compound	space group	system	method	remark	result	expt.
cubic strontium zirconium oxide	-	-	PET-MAD-S 1.6 (machine-learned potential)	-	longitudinal speed of sound in a polycrystal 7.313 km/s; transverse speed of sound in a polycrystal 4.209 km/s; elastic Debye temperature 574.3 K	-
HfZrTiSiO8	P2, #3	-	PBEsol	-	mean electron mass 1.02 m_e	-
PdSe2 (palladium diselenide)	Pa-3, #205	-	PBEsol	-	volume 19 Å³/atom	PdSe2 (Pbca): volume 21.20 Å³/atom (diffraction)
ZrSiO4	P-3m1	-	PBEsol	-	density 2.257 g/cm³; mean distance to the nearest neighbour 1.746 Å; lattice constant a 5.515 Å; lattice constant c 10.24 Å; mean distance from the Zr site to its 4 nearest neighbours 1.920 Å	ZrSiO4 (zircon, I41/amd): density 4.669 g/cm³ (X-ray density)
Sb4STe5	Pm	+1.5% uniaxial strain along [001]	PBE+D3(BJ)	-	volume 31 Å³/atom	-
β-magnesium dichloride	P-3m1, #164	(0001) biaxial strain, ε∥ = +1.5%, ε⊥ = 0	LDA	without LO-TO splitting	top optical phonon 344 cm-1	-
Sn5Ge3O8	Cm	-	rev-vdW-DF2	doubtful: the cell's symmetry or starting geometry may have kept it from a lower structure	volume 17 Å³/atom	-
RuRhCo2Al4	Pmm2, #25	uniaxially strained by +0.5% along [001]	PBEsol	-	longest distance from Co to its first shell of neighbours 2.923 Å; mean transverse strain -0.117 %	-
HgBr2 (mercury(II) bromide)	P42/nmc, #137	(001) biaxial strain, ε = -2%	PET-MAD-S 1.6+D3(BJ) (machine-learned potential)	without LO-TO splitting	top optical phonon 168 cm-1	-
hcp magnesium metal	-	(10-10) biaxial strain, ε = +1.5%	r²SCAN	-	density of states within about 0.2 eV of the Fermi level 0.371 states/eV per atom; energy relative to the unstrained cell 2.191 meV/atom; mean in-plane stress, positive in tension 1.072 GPa	-
InAl3P4	P3m1, #156	-	LDA	-	calculated smallest direct gap 1.516 eV	-
B2 LiMg	-	at 1.5 GPa	PBE	without LO-TO splitting	top optical phonon 338 cm-1	-
WS2 (tungsten disulphide)	P63/mmc, #194	(0001) biaxial strain, ε = +1.6%	PBE+D3(BJ)	-	lowest optical phonon at the zone centre (negative if imaginary) 29.24 cm⁻¹; mean electronic relative permittivity 11.80	unstrained WS2 (3R, R3m): electronic permittivity 6.8 (along c, from reflectance at 0.83 um, at liquid-nitrogen temperature)
MgSnS2	P4mm, #99	-	rev-vdW-DF2	-	hole mass (harmonic mean over directions) 0.732 m_e	-
PbTiO2Se	P4/mmm, #123	-	PBE	doubtful	elastic constant C44 26.08 GPa; Poisson's ratio (Hill average) 0.277; longitudinal speed of sound in a polycrystal 4.963 km/s; transverse speed of sound in a polycrystal 2.757 km/s; elastic Debye temperature 356.3 K	-
Rb2CaH2Cl2	P4/mmm, #123	-	HSE06	-	calculated band gap 4.9 eV	-
Janus SnSSe	P3m1	at 1 GPa	PBE+D3(BJ)	-	lattice constant a 3.740 Å; lattice constant c 5.772 Å; density 5.457 g/cm³; mean distance to the nearest neighbour 2.636 Å; shortest distance from Sn to its first shell of neighbours 2.608 Å; longest distance from Sn to its first shell of neighbours 2.693 Å	-
Cd3S2Se	Cm, #8	-	r²SCAN	-	lattice constant a 15.57 Å; lattice constant b 4.226 Å; lattice constant c 10.05 Å; density 5.001 g/cm³; mean distance to the nearest neighbour 2.567 Å; β of the conventional cell 105.2 °	-
PtTe	R-3m, #166	(0001) biaxial strain, ε = +1%	rev-vdW-DF2	-	lattice constant a 4.026 Å; lattice constant c 19.95 Å; density 11.48 g/cm³; mean distance to the nearest neighbour 2.630 Å; shortest distance from Te to its first shell of neighbours 2.630 Å; longest distance from Te to its first shell of neighbours 2.630 Å	unstrained PtTe (ZrCl type, R-3m): a = 3.963, c = 19.983 Å (monoclinic structure described in idealised rhombohedral symmetry, hexagonal axes)
Co3PdTe4	P2/m, #10	(100) biaxial strain, ε = -2.4%	LDA	doubtful	density of states within about 0.2 eV of the Fermi level 0.964 states/eV per atom	-
WP (tungsten monophosphide)	P-6m2, #187	-	PBEsol	-	density of states within about 0.2 eV of the Fermi level 0.379 states/eV per atom; mean Fermi velocity 6.872 10⁵ m/s; shear modulus (Hill average) 152.4 GPa; Young's modulus (Hill average) 382.3 GPa; elastic constant C11 394.4 GPa; elastic constant C12 145.4 GPa	-
rutile germanium oxide	P42/mnm, #136	at 4.5 GPa	GW (G₀W₀@PBE)	-	calculated band gap 3.3 eV	GeO2 (rutile, P42/mnm) at ambient pressure: band gap 4.6 eV
WMoB2	I-4m2, #119	-	r²SCAN	-	density of states within about 0.2 eV of the Fermi level 0.311 states/eV per atom	-
Al2TaNbS8	C2, #5	(001) biaxial strain, ε = -1.5%	PBEsol	-	longest distance from Nb to its first shell of neighbours 2.279 Å; strain normal to the (001) plane 1.183 %	-
NaSn3	Pm-3m, #221	-	AM05	-	energy of formation -0.1 eV/atom	-
Hf3TiO8	P4/mmm, #123	-	PBE	-	density 9.236 g/cm³; mean distance to the nearest neighbour 2.174 Å; lattice constant a 3.563 Å; lattice constant c 10.08 Å; mean distance from the Ti site to its 8 nearest neighbours 2.149 Å	-
CoCu	P2/m, #10	-	PBE	-	volume 11 Å³/atom	-
Hf3VS8	P-3m1, #164	(0001) biaxial strain, ε = -1%	LDA	-	net moment 0.1 μB/atom	-
Ta2N	I41/amd	-	PBE	-	volume 13 Å³/atom	-
ScTaNb2Mn2	Imm2	at 5 GPa	PBEsol	-	lattice constant a 5.059 Å; lattice constant b 5.348 Å; lattice constant c 6.859 Å; density 9.336 g/cm³; mean distance to the nearest neighbour 2.605 Å; shortest distance from Ta to its first shell of neighbours 2.774 Å	-
Nb3CN	R3m, #160	-	PET-OMAD-S (machine-learned potential)	-	volume 12 Å³/atom	-
Y3ScO6	Cmc21, #36	-	PBE	-	energy relative to the P3m1 structure -38.35 meV/atom	-